YF3 [Pm-3m] by PET-MAD-S 1.6 (machine-learned potential) -> volume 20.5 Å³ per atom [measured: YF3 (Pnma): volume = 11.95 Å³/atom (diffraction)]
CrB-type ScSi by GGA-PBE -> density of electronic states g(E) within roughly 0.2 eV on either side of the Fermi level 0.530 states/eV per atom, mean carrier speed at the Fermi energy 4.159 10⁵ m/s